At the r2SCAN+rVV10 level, orthorhombic SrCuO2 (remark: doubtful: it includes the strain energy of another functional's geometry) shows an E_f of -1.96 eV per atom.

At the HSE12 level, an atomically thin sheet of Po2Bi2S (2L, parallel, top-layer Po over bottom-layer Bi) shows a calculated direct gap Eg,dir of 1.079 eV.

In the lab, PtCu3 (Pm-3m) shows a formation enthalpy of -43.2 kJ/mol, or -0.112 eV per atom. At the r2SCAN level, L12 PtCu3 (remark: doubtful: it includes the strain energy of another functional's geometry) shows an E_f of -0.16 eV per atom.

According to rSCAN, Ti6AlSn (P-3m1) (2 + 2 superlattice) has a N(E) within ~0.4 eV of EF of 0.984 states/eV per atom.

At the PBEsol level, orthorhombic B2SbP (Pmc21) shows a volume of 14.4 Å³/atom.

At the TASK level, an atomically thin sheet of SnZnS2 (double layer, 180° relative rotation, S facing a hollow of the other layer) shows a N(E) within ~0.2 eV of EF of 0.251 states/eV per atom.

According to MACE-MPA-0 (machine-learned potential), CrMoAs4 (P-3m1) (2 + 2 superlattice) (remark: doubtful: it relaxed to a cell whose proportions differ from the given one's by over 8%) has a volume of 17.7 Å³/atom.

According to RS-DDH, triclinic InHSe (P-1) has a calculated band gap of 2.55 eV.

As measured, KNbO3 (P4mm) has a volume of 12.98 Å³/atom (diffraction). According to PBEsol, rhombohedral KNbO3 (R3m) has a volume of 12.8 Å³/atom.

At the PBEsol level, hexagonal BaSrAu2As2 (P-6m2) (m/n superlattice, m = 2, n = 2) shows a volume of 25.5 Å³/atom.

At the rev-vdW-DF2 level, an atomically thin sheet of PbAt2 shows a calculated band gap of 2.01 eV.

At the r2SCAN level, monoclinic LaZrCo2SiGe (P2/c) (m/n superlattice, m = 2, n = 2) shows a volumetric mass density of 6.931 g/cm³, a nearest-neighbor distance averaged over all atoms of 2.546 Å, an a-axis lattice constant of 7.193 Å, a unit-cell parameter b of 8.324 Å, a c-axis lattice parameter of 7.183 Å and a conventional unit cell angle β of 90.39 deg.